According to r²SCAN, La2Sc3In2N7 in R3m has a mean electron effective mass of 0.49 m_e.
According to PBEsol, Be4Te3O in P-43m has a longitudinal speed of sound in a polycrystal of 5.267 km/s, a transverse speed of sound in a polycrystal of 3.105 km/s and an elastic Debye temperature of 396.3 K.
When NbS2 (3-layer polytype, R3m) at ambient pressure is measured, the highest zone-centre phonon is 450 cm⁻¹ (Raman spectroscopy). According to rVV10, NbS2 in R-3m (at p = 1.5 GPa) (remark: without LO-TO splitting) has a highest zone-center phonon frequency of 382 cm-1.
At the MS-PBEl level, Zr2Ru3PdSi3 in Amm2 shows a density of states within about 0.2 eV of the Fermi level of 0.648 states/eV per atom.
At the optPBE-vdW level, Re2NiSn3 in Cmmm shows a density of states within about 0.4 eV of the Fermi level of 0.588 states/eV per atom.
At the r²SCAN level, La2Pt in I4/mcm (keeping the La2Ni lattice) shows a resistivity times mean free path, ρλ (along c) of 12.26 10⁻¹⁶ Ω m².
In experiments on InN (F-43m), the band gap is 0.61 eV (zincblende, direct). At the HSE06 level, InN in F-43m shows a calculated smallest direct gap of 0.532 eV.
According to HSE06, YAg4Zn2 in I4/mmm has a formation energy of -0.2 eV/atom.
At the HSE06 level, AlBP2 in R3m (at p = 8 GPa) shows a calculated smallest direct gap of 2.510 eV.
At the PBEsol level, KNaZn2Sb2 in P-3m1 shows an elastic constant C13 of 10.05 GPa, an elastic constant C33 of 23.70 GPa, an elastic constant C44 of 13.32 GPa, a Poisson's ratio (Hill average) of 0.210, a longitudinal speed of sound in a polycrystal of 3.577 km/s and a transverse speed of sound in a polycrystal of 2.167 km/s.
According to HSE06, BaPb3Se4 in Cmmm (keeping the SrPb3Se4 lattice) has a calculated smallest direct gap of 1.174 eV.
At the PBEsol level, Fr4Au4Se3S in Imm2 (at p = 4.5 GPa) shows a mean electronic relative permittivity of 6.077 and a long-wavelength refractive index (mean over directions) of 2.465.